When tetragonal FeSi2(110) (P4/mmm) (thickness t = 9.5 Å) is calculated with HISS, the work function φ is 4.9 eV. In experiments on FeSi2 (Cmce), the work function is 4.7 eV (film, ultraviolet photoelectron spectroscopy).